Calculations on W2MoO6 [P-31m, no. 162] with vdW-DF2 yield an average volume per atom of 11.7 Å³ per atom. Calculations on Hg2Tl4SeO [P2/m, no. 10] with SG4 yield an average volume per atom of 27.2 Å³ per atom. With DFT-r2SCAN, we obtain for InAl2P3 [C2/m] (at 1 GPa) an average volume per atom of 22.2 Å³ per atom. Calculations on Cd3HgSe4 [Pm, no. 6] ((100) in-plane biaxial strain of -3.6%) with DFT-r2SCAN yield an average volume per atom of 28.0 Å³ per atom. With DFT-HSE06, we obtain for La4Ag5Au [Amm2, no. 38] an average volume per atom of 26.6 Å³ per atom. With DFT-r2SCAN, we obtain for NiCu6 [C2/m, no. 12] an average volume per atom of 11.3 Å³ per atom. With non-SCC DFTB (tight binding), we obtain for orthorhombic tridymite (SiO2) [C2221] an average volume per atom of 13.9 Å³ per atom. As measured, SiO2 (C2221) has a volume of 15.08 Å³/atom (diffraction). With r2SCAN+D3(BJ), we obtain for SbSeBr (antimony selenobromide) [P3m1, no. 156] (12% unlike-species pairs, P3m1 ordering) an average volume per atom of 29.6 Å³ per atom. With DFT-r2SCAN, we obtain for c-zirconium(IV) nitride an average volume per atom of 11.1 Å³ per atom. In the lab, Zr3N4 (I-43d) shows a volume of 10.94 Å³/atom (diffraction). Calculations on Sr2Nb2O7 (strontium pyroniobate) [Cmc21, no. 36] (uniaxially strained by -1.6% along [001]) with DFT-r2SCAN yield an average volume per atom of 13.8 Å³ per atom. Measurements on unstrained Sr2Nb2O7 (Cmc21) find a volume of 13.58 Å³/atom (diffraction). Calculations on SrCu3Ge4O12 [Im-3, no. 204] ((001) in-plane biaxial strain of -1%) with PET-OMat-S (machine-learned potential) yield an average volume per atom of 9.9 Å³ per atom. Calculations on Zn3SnSi2O8 [C2/m, no. 12] with SevenNet-l3i5 (machine-learned potential) yield an average volume per atom of 13.4 Å³ per atom.